Compound; Space group; experiment; Theory; Volume per atom [Å3/atom]
ScPO4; Cmcm; ScPO4 (I41/amd): volume = 10.50 Å³/atom (diffraction); SevenNet-l3i5+D3(BJ) (machine-learned potential); 11.9